DFT results

cubic antiperovskite Ca3NP was studied in PBEsol, where its VRH Poisson's ratio equals 0.173, its polycrystalline P-wave velocity equals 7.304 km s⁻¹, its v_t (polycrystal) equals 4.591 km s⁻¹ and its elastic-constant Debye temperature T_D equals 551.1 K.
zincblende titanium(IV) carbide was studied in PBEsol, where its VRH Poisson's ratio equals 0.408, its polycrystalline P-wave velocity equals 7.521 km s⁻¹, its v_t (polycrystal) equals 2.962 km s⁻¹ and its elastic-constant Debye temperature T_D equals 426.5 K. When TiC (Fm-3m) is measured, the longitudinal speed of sound is 10.03 km/s (298 K), the transverse speed of sound is 6.1 km/s (ceramic, 96% dense, pulse-echo ultrasonic) and the Debye temperature is 935 K (single crystal, 295 K, from elastic constants, ultrasonic coherent pulse/cw velocities along [110]). When TiC (phase not stated) is measured, the Poisson's ratio is 0.19 (near-stoichiometric).
Within PBE, KAgGeF6 in F-43m is found to have a VRH Poisson's ratio of 0.382, a polycrystalline P-wave velocity of 3.779 km s⁻¹, a v_t (polycrystal) of 1.649 km s⁻¹ and an elastic-constant Debye temperature T_D of 213.8 K.
zinc-blende InP in F-43m was studied in r2SCAN+D3(BJ), where its VRH Poisson's ratio equals 0.284, its calculated Vickers hardness (empirical relation) equals 5.271 GPa, its polycrystalline P-wave velocity equals 4.924 km s⁻¹, its v_t (polycrystal) equals 2.705 km s⁻¹ and its elastic-constant Debye temperature T_D equals 305.5 K. As measured, it has a Poisson's ratio of 0.36, a Knoop hardness of 535 kgf/mm² (sphalerite, H15 load), a longitudinal speed of sound of 5.13 km/s (zincblende, 300 K), a transverse speed of sound of 3.1 km/s (zincblende, 300 K) and a Debye temperature of 321 K (zincblende, 300 K).
Within PBEsol, B2 PdCu is found to have a VRH Poisson's ratio of 0.371.
CsAlSe2 in No. 227 was studied in PBEsol, where its VRH Poisson's ratio equals 0.403, its polycrystalline P-wave velocity equals 3.363 km s⁻¹, its v_t (polycrystal) equals 1.355 km s⁻¹ and its elastic-constant Debye temperature T_D equals 135.7 K.
Within r2SCAN+D3(BJ)-ATM, SnSiO4 in No. 216 is found to have a VRH Poisson's ratio of 0.404, a polycrystalline P-wave velocity of 7.538 km s⁻¹, a v_t (polycrystal) of 3.023 km s⁻¹ and an elastic-constant Debye temperature T_D of 363.1 K.
cubic caesium lead bromide in No. 221 was studied in vdW-DF2, where its VRH Poisson's ratio equals 0.324, its polycrystalline P-wave velocity equals 2.748 km s⁻¹, its v_t (polycrystal) equals 1.404 km s⁻¹ and its elastic-constant Debye temperature T_D equals 131.4 K.
HgTaO3 in No. 221 was studied in vdW-DF, where its VRH Poisson's ratio equals 0.343, its polycrystalline P-wave velocity equals 5.165 km s⁻¹, its v_t (polycrystal) equals 2.527 km s⁻¹ and its elastic-constant Debye temperature T_D equals 355.9 K.
Within rev-vdW-DF2, tetrachlorostannane in No. 215 is found to have a VRH Poisson's ratio of 0.219.
Within LDA, YGa3 in No. 221 is found to have a VRH Poisson's ratio of 0.263, a polycrystalline P-wave velocity of 4.550 km s⁻¹, a v_t (polycrystal) of 2.580 km s⁻¹ and an elastic-constant Debye temperature T_D of 325.3 K.
Within r2SCAN, GeTiO4 in No. 216 is found to have a VRH Poisson's ratio of 0.405, a polycrystalline P-wave velocity of 7.963 km s⁻¹, a v_t (polycrystal) of 3.187 km s⁻¹ and an elastic-constant Debye temperature T_D of 378.2 K.
BaWO3 in No. 221 was studied in r2SCAN, where its VRH Poisson's ratio equals 0.291, its polycrystalline P-wave velocity equals 6.060 km s⁻¹, its v_t (polycrystal) equals 3.291 km s⁻¹ and its elastic-constant Debye temperature T_D equals 461.6 K.
Cs2CdPbH6 in No. 225 was studied in PBEsol, where its VRH Poisson's ratio equals 0.235, its polycrystalline P-wave velocity equals 3.221 km s⁻¹, its v_t (polycrystal) equals 1.897 km s⁻¹ and its elastic-constant Debye temperature T_D equals 243.4 K.
Within PBEsol, Ga4SbP3 in No. 215 is found to have a VRH Poisson's ratio of 0.247, a calculated Vickers hardness (empirical relation) of 6.839 GPa, a polycrystalline P-wave velocity of 5.379 km s⁻¹, a v_t (polycrystal) of 3.117 km s⁻¹ and an elastic-constant Debye temperature T_D of 367.7 K.
Within LDA, Mg3P in No. 221 is found to have a VRH Poisson's ratio of 0.346, a polycrystalline P-wave velocity of 5.866 km s⁻¹, a v_t (polycrystal) of 2.845 km s⁻¹ and an elastic-constant Debye temperature T_D of 360.6 K.